Calculated properties

formula & space group & case & measured & theory & remark & result \\
\hline
cadmoselite (CdSe) & - & - & refractive index = 2.5 (infrared transparency range), size of the birefringence = 0.019 (single crystal, positive (ne > no)) & r²SCAN+D3 & of the electrons alone, at long wavelengths & refractive index 2.52; birefringence 0.0166 \\
Cu2Y & Imma, #74 & - & volume = 18.07 Å³/atom (diffraction) & vdW-DF2 & - & volume 19.8 Å³ per atom \\
NaCaB5O6(OH)6·5H2O & P-1 & - & - & MS2 & - & elastic constant C33 62.3 GPa; elastic constant C44 17.3 GPa; elastic constant C66 11.5 GPa \\
sperrylite (PtAs2) & - & on the r2SCAN structure & - & HISS & - & calculated least direct gap 1.68 eV \\
Li2WO6Te & P2_1/c, #14 & on the r2SCAN structure & - & CAM-B3LYP & - & calculated band gap 7.97 eV \\
LiF & - & - & a = 4.017 Å (NaCl type) & DFT (PBEsol) & - & lattice constant a 4.007 Å \\
cementite (Fe3C) & Pnma, #62 & - & - & rVV10 & - & elastic constant C33 268 GPa; elastic constant C44 13.4 GPa; elastic constant C66 124 GPa \\
Cr23C6 & Fm-3m, #225 & - & band gap = 0 eV (metallic, no gap) & PBE0 & - & calculated band gap 0.53 eV \\